{"formula": "GeS2", "sg": "#137", "xc": "r2SCAN+rVV10", "V/N [A^3/atom]": 22.2, "measured": "GeS2 (I-42d): volume = 22.88 Å³/atom (diffraction)"}
{"formula": "Mo2N", "sg": "#141", "xc": "r2SCAN+rVV10", "V/N [A^3/atom]": 11.9, "measured": "volume = 11.76 Å³/atom (diffraction)"}
{"formula": "Ba5B3CN5", "sg": "#107", "xc": "DFT (r2SCAN)", "V/N [A^3/atom]": 19.6}
{"formula": "GaOCl", "sg": "#29", "xc": "DFT (r2SCAN)", "V/N [A^3/atom]": 20.5}
{"formula": "RbLaTiO4", "sg": "#62", "xc": "DFT (r2SCAN)", "V/N [A^3/atom]": 16.0}
{"formula": "CuHgIO6", "sg": "C2/m", "xc": "r2SCAN+rVV10", "V/N [A^3/atom]": 14.5}
{"formula": "Tl2SiF6", "sg": "#225", "xc": "DFT (r2SCAN)", "V/N [A^3/atom]": 16.7}
{"formula": "Ba2MgH6", "sg": "P-3m1", "xc": "DFT (r2SCAN)", "V/N [A^3/atom]": 14.1}